According to DFT-r2SCAN, Al2STe2 [Imm2] has a bulk modulus of 26 GPa.

At the MACE-MPA-0 (machine-learned potential) level, tetragonal AlCd3Pd4 [I4/mmm, No. 139] shows a bulk modulus of 110 GPa.

According to PET-OMat-S (machine-learned potential), cubic neptunium monotelluride (NpTe) [Fm-3m, No. 225] has a bulk modulus of 59 GPa. Experiment gives NpTe (Fm-3m) a bulk modulus of 62 GPa.

At the DFT-r2SCAN level, monoclinic Y2SrTe4 [P2/m, No. 10] shows a bulk modulus of 33 GPa.

At the DFT-r2SCAN level, rhombohedral Al3Ga3InAs7 [R3m, No. 160] (same cell size and shape as InGa3Al3P7) shows a bulk modulus of 112 GPa.

At the PET-OMat-S (machine-learned potential) level, orthorhombic CuLa3 [Cmcm, No. 63] shows a bulk modulus of 33 GPa.

At the DFT-PBEsol level, tetragonal Ga2MgSiN4 [I-42m, No. 121] shows a bulk modulus of 187 GPa.

At the MACE-MPA-0 (machine-learned potential) level, tetragonal NiIr3Si2 [I-42d, No. 122] shows a bulk modulus of 210 GPa.

According to PET-OMat-S (machine-learned potential), monoclinic Ga2Fe2Ca2C [C2/m, No. 12] has a bulk modulus of 60 GPa.

At the PET-OMat-S (machine-learned potential) level, monoclinic Al2PtPdLa2N2 [P21/m, No. 11] shows a bulk modulus of 118 GPa.

At the vdW-DF level, monoclinic ZrSnBr6 [C2/m, No. 12] shows a bulk modulus of 14 GPa.

At the PET-MAD-S 1.6+D3(BJ) (machine-learned potential) level, Ag2ZrCl6 [R-3] shows a bulk modulus of 21 GPa.

According to r²SCAN+rVV10, trigonal ReSnS4 [P3m1, No. 156] has a bulk modulus of 49 GPa.

At the DFT-PBEsol level, cubic InFe7N2 [Fm-3m, No. 225] shows a bulk modulus of 97 GPa.

According to DFT-r2SCAN, tetragonal SnSrSe2 [P4/mmm, No. 123] has a bulk modulus of 49 GPa.

According to DFT-r2SCAN, tetragonal Sn2Cu4Sr [I4/mcm, No. 140] has a bulk modulus of 84 GPa.